{"formula": "wurtzite ZnO", "xc": "optB86b-vdW", "isotropic shear modulus [GPa]": 39.7, "isotropic Young's modulus [GPa]": 109, "isotropic Poisson's ratio": 0.369, "elastic constant C11 [GPa]": 194, "elastic constant C12 [GPa]": 117, "elastic constant C13 [GPa]": 102, "measured": "shear modulus 45 GPa (wurtzite), Young's modulus 123.6 GPa (single crystal, 298 K), Poisson's ratio 0.35 (wurtzite, Voigt average from measured single-crystal stiffnesses), C11 207 GPa (300 K), C12 117.7 GPa (hexagonal), C13 105.1 GPa (single crystal)"}
{"formula": "C14 ScMn2", "sg": "P63/mmc", "xc": "LDA", "net moment [μB/atom]": 0.00}
{"formula": "CaC2-type BaC2", "xc": "HSE06", "calculated least direct gap [eV]": 3.48}
{"formula": "Li2GeO3", "sg": "Cmc21", "xc": "r2SCAN, harmonic", "remark": "without LO-TO splitting", "top optical phonon [cm-1]": 810}
{"formula": "chalcopyrite MnGeAs2", "xc": "B3LYP", "spin moment of Mn [μB]": 4.27}
{"formula": "WB4", "sg": "P63/mmc", "xc": "r2SCAN+rVV10", "energy of formation [eV/atom]": -0.25}
{"formula": "calcite-type VBO3", "sg": "R-3c", "xc": "revPBE", "spin moment of V [μB]": 1.61}
{"formula": "chalcopyrite CuGaS2", "case": "structure relaxed at the r²SCAN level", "xc": "r2SCAN with independent particles and HSE06's gap, where absorption reaches 1 per μm", "calculated optical gap [eV]": 2.26, "measured": "band gap 2.38 eV (chalcopyrite, 298 K)"}
{"formula": "Eu2O2(SO4)", "sg": "C2/c", "xc": "PBE0", "net moment [μB/atom]": 1.33}
{"formula": "cubic CsSnCl3", "sg": "Pm-3m", "xc": "RPBE", "volume [Å³/atom]": 38.1, "measured": "volume 33.35 Å³/atom (diffraction)"}
{"formula": "C40 NbSi2", "sg": "P6222", "xc": "revPBE+D3", "lattice constant a [Å]": 4.710, "lattice constant c [Å]": 6.507, "measured": "a = 4.785, c = 6.576 Å (CrSi2 type (C40), X-ray diffraction)"}
{"formula": "rocksalt KBr", "xc": "PBEsol", "volume [Å³/atom]": 35.1, "measured": "volume 35.69 Å³/atom (diffraction)"}